PET-OMat-S (machine-learned potential) gives TiTa3NbC5 (titanium tantalum niobium carbide) (space group R3m) (uniaxial [0001] strain of -2%) an average volume per atom of 11.0 Å³/atom.

PET-OMat-S (machine-learned potential) gives wolframite-type iron(II) tungstate (uniaxial [001] strain of +1.6%) an average volume per atom of 11.9 Å³/atom. Measurements on unstrained FeWO4 (P2/c) find a volume of 11.26 Å³/atom (diffraction).

PET-OMat-S (machine-learned potential) predicts that Ti3NiSi4 (space group Pm) (at 7.5 GPa) has an average volume per atom of 13.4 Å³/atom.

PET-MAD-S 1.6 (machine-learned potential) gives BaCaHf2O6 (barium calcium hafnium oxide) (space group Pm) (uniaxial [010] strain of +2.25%) an average volume per atom of 14.4 Å³/atom.

GGA-PBEsol predicts that VSi (space group Amm2) (+0.5% uniaxial strain along [001]) has an average volume per atom of 12.8 Å³/atom.

GGA-PBEsol predicts that α-gallium(III) oxide (space group R-3c) ((0001) biaxial strain, ε = -3%) has an average volume per atom of 9.4 Å³/atom. In the lab, unstrained Ga2O3 (C2/m) shows a volume of 10.44 Å³/atom (273 K, diffraction).

PBE+U predicts that Ni2AgCu3F12 (nickel silver copper fluoride) (space group Cmmm) has an average volume per atom of 12.4 Å³/atom.

GFN1-xTB (tight binding) predicts that Sn2Ge5Si (space group C2) has an average volume per atom of 25.6 Å³/atom.